Simulation summary

[HSE06@PBE] Bi₂TaSbO₈ (space group Immm, orthorhombic): theoretical electronic band gap = 1.54 eV
[r²SCAN] ε-FeSi (space group P2₁3, cubic), (111)-plane biaxial strain: -1%: theoretical electronic band gap = 0.31 eV [observed: unstrained FeSi (cubic, P213): band gap = 0.06 eV (single crystal, electrical resistivity)]
[PW91] WTi₂V₂C₅ (space group R3m, rhombohedral): theoretical electronic band gap = 0.00 eV
[PBE] Hf₂GeO₆ (space group P3̄m1, trigonal): theoretical electronic band gap = 1.93 eV